DFT results

formula	space group	measured	theory	equilibrium volume at 300 K (r2SCAN + phonons) [Å³/atom]
rhombohedral Fe4Co3	No. 166	-	r²SCAN, at 300 K with vibrations	11.50
spinel Ni2GeO4	-	-	r²SCAN, at 300 K with vibrations	10.03
monoclinic Fe2Ni3	No. 12	-	r²SCAN, at 300 K with vibrations	11.22
Ca3SiO5	P63mc	Ca3SiO5 (Cm): volume 13.36 Å³/atom (diffraction)	r²SCAN, at 300 K with vibrations	13.79